According to PET-OMat-S (machine-learned potential), Co (space group R-3m) has a volume per atom of 11.2 Å3/atom. As measured, Co (Fm-3m) has a volume of 11.13 Å³/atom (291 K, diffraction).